DFT results

Si2CGe in R3m by GGA-PBE → volume 16.2 Å^3/atom
α-quartz GeO2 in P3121 by MACE-MPA-0 (machine-learned potential) → volume 14.4 Å^3/atom; vs lab value: volume = 13.54 Å³/atom (298 K, diffraction)
Ca3MgF8 in Pm-3m by MACE-MPA-0 (machine-learned potential) → volume 13.2 Å^3/atom
PbBa2As2O8 in P1 by GGA-PBEsol → volume 15.5 Å^3/atom
OsCo2 in C2/c by GGA-PBEsol → volume 11.3 Å^3/atom
Nb2VTa3N6 in P31m by GGA-PBEsol → volume 11.0 Å^3/atom
Sn3TiSi4S16 in I-4m2 by LDA → volume 21.4 Å^3/atom
Ti2PbBaO6 in I4mm by GGA-PBE → volume 13.6 Å^3/atom
AlIn4P3SbAs in Pm by PET-MAD-S 1.6 (machine-learned potential) → volume 26.8 Å^3/atom
TiHfS4 in P21212 by SevenNet-l3i5 (machine-learned potential) → volume 20.6 Å^3/atom
MoWS3Se in Cm by PET-OMAD-S+D3(BJ) (machine-learned potential) → volume 16.9 Å^3/atom
Ga3Al5Te3Se3S2 in Pm by PBE+D3(BJ) → volume 25.8 Å^3/atom